At the PBEsol level, Ag4AlGa3Te8 in Cm shows an E_form of -0.2 eV per atom.
According to r2SCAN, a N atom occupying a S lattice site (N_{S}) (2-fold site) in monoclinic In5As3S3 in Pm (1 in every 9 substituted) has a net spin magnetisation per cell of 1 μB and a largest single-site spin moment (m_max) of 0.810 μB.
At the r2SCAN level, monoclinic NiY2Si2 in C2/m shows a mean atomic volume of 19 Å3/atom.
According to r2SCAN, a neutral vacancy on the Te sublattice (V_{Te}) (site 4 of 9) in a sheet of ZrHf4STe9 (30-atom supercell, elemental reference states) has a formation enthalpy of 2.7 eV.
At the MACE-MPA-0 (machine-learned potential) level, Ti on a lattice site (Ti_{Pd}) in fcc Pd (1 in every 27 substituted) shows a substitution energy of -3.1 eV.
According to PBEsol, rhombohedral NbTa in R-3m has a mean atomic volume of 18 Å3/atom.
According to PBEsol, a neutral Mo-on-Al antisite defect (Mo_{Al}) (next to 4 Al, 2 Mo, 2 Nb and 4 Ni) in tetragonal Al4Ni2MoNb in P-4m2 (32-atom supercell, elemental reference states) has a formation enthalpy of 0.7 eV.
According to PBEsol, tetragonal Al4NiPtCu2 in P4/mmm has a bulk modulus of 162 GPa.
At the LDA level, the (10-10) face of hexagonal NiScMg in P-62m (t_film = 18.2 Å) shows a work function of 3.5 eV.
According to HSE06, a K atom occupying a Ca lattice site (K_{Ca}) (site 1 of 3) in monoclinic Ca5P8 in C2/m (1 in every 10 substituted) has a theoretical max. energy gap near E_F of 1.830 eV and a theoretical ε(lowest unoccupied) − ε(highest occupied) of 0.000 eV.
At the PBEsol level, rhombohedral Zn3S2Te in R3m shows a theoretical max. energy gap near E_F of 0.321 eV and a theoretical ε(lowest unoccupied) − ε(highest occupied) of 0.321 eV.
According to TM, monoclinic YLuO4 in Cm has a hole effective mass (harmonic mean over directions) of 2.097 m0.
According to r2SCAN, neutral H at an interstitial site (H_{i}) in orthorhombic Pt3B in P222_1 (supercell of 32 atoms) has a density of states within about 0.4 eV of the Fermi energy of 0.402 states/eV per atom.
According to PBEsol+DMFT, Ti4C3O in Pm-3m has a theoretical bandgap of 0.0 eV.
According to PBEsol, the (001) surface of CrNiP in Pnma (10.0 Å film) (remark: not the ground state; doubtful) has a work function of 4.4 eV.
According to MEAM (force field), TiCo8 in I4/mmm (remark: without LO-TO splitting) has a highest Γ-point phonon frequency of 291 cm-1.
According to HSE06, a neutral Al-on-Ti antisite defect (Al_{Ti}) in trigonal Al2NiTi in P3m1 (supercell of 36 atoms) has a density of states within about 0.4 eV of the Fermi energy of 0.381 states/eV per atom.
Experimentally, Al6Fe (Cmcm) has a = 7.437 Å (diffraction, on the paper's own axes). According to r2SCAN, orthorhombic Al6Fe in Cmcm has a lattice parameter a of 7.379 Å, a unit-cell parameter b of 6.411 Å and a length of lattice vector c of 8.678 Å.
At the rev-vdW-DF2 level, a sheet of triclinic HgHI in P1 (2 layers thick) shows an energy of cleavage of 0.1 J m⁻².
According to r2SCAN, a neutral Ag-on-Au antisite defect (Ag_{Au}) (site 2 of 2) in tetragonal ZnAgAu2Sc2Mg2 in P-4m2 (supercell of 32 atoms) has a mean outward NN displacement Δr around the defect of 0.022 Å and a greatest distance moved by any host atom of 0.034 Å.
According to HSE06, tetragonal Zr4HfC4N in I4/mmm has a theoretical bandgap of 0.0 eV.
At the MS1 level, MgSc4In3 in Pmma shows a density of states within about 0.4 eV of the Fermi energy of 0.751 states/eV per atom.
At the PBEsol level, the (110) surface of TiRuRhZn in P4mm (4.3 Å film) shows a work function of 4.7 eV.
At the LDA level, As substituting for Se (site 2 of 2) in W3Se2Te4 in P3m1 (1 in 8) (remark: doubtful: it includes the strain energy of another functional's geometry) shows a substitution energy of 1.3 eV.